Computed values

* rhombohedral GeBi2Te4 (R3m): rVV10 formation energy from the elements -0.2 eV per atom [measured: GeBi2Te4 (R-3m): formation enthalpy = -149.8 kJ/mol (powder, 298 K, EMF of concentration cells)]
* (001) rocksalt cadmium(II) sulfide surface (Fm-3m), 8.1 Å slab: PET-OMat-S+D3(BJ) (machine-learned potential) surface energy per unit area 0.6 J m-2
* trigonal Ga3Al3N5P (P3m1), neutral N_{i}, 36-site supercell, all Δμ = 0 relative to the elemental phases: PET-OMAD-S (machine-learned potential) ΔEf -0.6 eV
* (110) cubic CaMgGe surface (F-43m), 9.6 Å slab: GGA-PBE CBM depth below vacuum 3.0 eV